[PET-OMAD-S (machine-learned potential)] hexagonal Na3Sb: formation energy = -0.43 eV per atom; vs measured: formation enthalpy = -200 kJ/mol, or -0.53 eV/atom (298 K, thermochemical tables)
[PET-MAD-S 1.6 (machine-learned potential)] WSiC2 (P3m1): formation energy = 0.25 eV per atom